[DFT (PBEsol)] PtMg in #221: electronic density of states near the Fermi level (within about 0.2 eV) = 0.485 states/eV per atom, average band velocity magnitude at EF = 6.874 10⁵ m/s, relative energy vs. the P213 polymorph = -124.9 meV per atom
[DFT (PBEsol)] V3NbO8 in #12 (remark: doubtful: the average over energy may be far from the value at the Fermi level itself, and can even change the other way): electronic density of states near the Fermi level (within about 0.4 eV) = 0.518 states/eV per atom, spin polarization around the Fermi energy = 84.04 %
[DFT (PBEsol)] ReY3B7 in #63 (remark: doubtful): electronic density of states near the Fermi level (within about 0.4 eV) = 0.275 states/eV per atom
[CHGNet 0.3.0 (machine-learned potential)] bcc columbium: polycrystalline longitudinal sound velocity = 4.161 km s⁻¹, transverse elastic wave velocity in the polycrystal = 1.076 km s⁻¹, elastic Debye temperature θD = 138.4 K [experiment: longitudinal speed of sound = 5.07 km/s, transverse speed of sound = 2.1 km/s (polycrystal, 293 K), Debye temperature = 275 K (compiled low-temperature limit)]
[PBEsol+D3(BJ)] cubic perovskite potassium calcium trifluoride: V/N = 16.7 Å³/atom
[DFT-LDA] Al2In3P5 in #119: calculated E_gap = 1.11 eV [experiment: Al2In3P5 (alloy, P63mc): band gap = 2.23 eV (nanostructure, 300 K, photoluminescence)]
[mBJ] Sn2Sb2O7 in #14 (remark: doubtful): conduction-band effective mass = 1.78 m₀
[DFT-LDA] fluorite-type niobium dihydride in #225: bulk modulus B0 = 200 GPa
[HSE06 hybrid DFT] Ga3Al3Sb3Bi2As in #8, at 4.5 GPa: calculated E_gap = 1.08 eV
[DFT-LDA] WSbI in #187, at 1.5 GPa: electronic density of states near the Fermi level (within about 0.2 eV) = 0.903 states/eV per atom
[DFT (PBEsol)] Ta4CN in P31m: V/N = 13.3 Å³/atom
[LAK] hafnium(III) nitride in #194, at 15 GPa: V/N = 11.2 Å³/atom [experiment: HfN (Fm-3m) at ambient pressure: volume = 11.53 Å³/atom (diffraction)]
[DFT-LDA] tricesium bismuthide in #225: bulk modulus B0 = 15 GPa
[rVV10] PtGeSe2 in P4mm: V/N = 23.1 Å³/atom
[AM05] B2 AuMn in #221, -3% isotropic strain within the (111) plane: magnetic moment = 0.00 μB per atom
[SevenNet-0 (machine-learned potential)] AlPtCo in #216: polycrystalline longitudinal sound velocity = 4.000 km s⁻¹, transverse elastic wave velocity in the polycrystal = 1.134 km s⁻¹, elastic Debye temperature θD = 149.8 K
[DFT (PBE)] ZrHf3O8 in #38, +0.8% isotropic strain within the (001) plane: V/N = 11.4 Å³/atom
[DFT (PBE)] wurtzite MgS in P63mc: static k value = 6.8 [experiment: MgS (rock salt, Fm-3m): static permittivity = 11]
[DFT (PBEsol)] YGdN2 in #187: V/N = 17.1 Å³/atom
[DFT (PBE)] Y2ScInN4 in I-4m2: wavenumber of the lowest-lying optical phonon at the Brillouin zone centre (negative if imaginary) = -60.42 1/cm
[r2SCAN meta-GGA] WSe3 in P6/mmm: bulk modulus B0 = 63 GPa
[DFT (PBE)] TiHf2SiO8 in #35, -2% isotropic strain within the (100) plane: mean in-plane normal stress in the tension-positive convention = -12.75 GPa
[PW91] Zn2SSe in P3m1, +1% biaxial strain in the (0001) plane: hole effective mass (harmonic mean over directions) = 0.341 m₀
[rev-vdW-DF2] GeBi4Te7 in #164, uniaxial strain ε = +2.4% along [11-20]: V/N = 33.6 Å³/atom
[DFT (PBE)] SnMg4O5 in #166: mass per unit volume = 4.518 g/cc, mean nearest-neighbour (NN) spacing = 2.180 Å, lattice parameter a = 3.087 Å, lattice parameter c = 39.53 Å, average Sn-site bond length (6 nearest neighbors) = 2.518 Å
[r2SCAN meta-GGA] barium lead oxide in #74, relaxed from Imma (remark: doubtful: it includes the strain energy of another functional's geometry): relative energy vs. the Pm-3m polymorph = -20.23 meV per atom
[DFT (PBE)] wurtzite gallium mononitride, uniaxial strain ε = +2.4% along [1-100]: strain energy per atom = 5.614 meV per atom, longitudinal stress in uniaxial tension (+) or compression (−) = 6.417 GPa
[DFT (PBE)] PbAl2ZrO6 in P4/mmm, at 8 GPa: calculated lowest direct bandgap = 2.684 eV
[SevenNet-l3i5 (machine-learned potential)] sodium metaborate in #14: E_f = -2.25 eV atom⁻¹ [experiment: NaBO2 (R-3c): formation enthalpy = -975.7 kJ/mol (298 K)]
[vdW-DF] Cu2V2O7 in C2/m (remark: doubtful: it relaxed to a cell whose proportions differ from the given one's by over 8%): magnetic moment = 0.00 μB per atom
[DFT-LDA] HfZrSe3Te in P3m1, -0.5% biaxial strain in the (0001) plane: calculated E_gap = 0.00 eV
[DFT (PBEsol)] Zn2Hg2P2BrCl in #156: V/N = 24.4 Å³/atom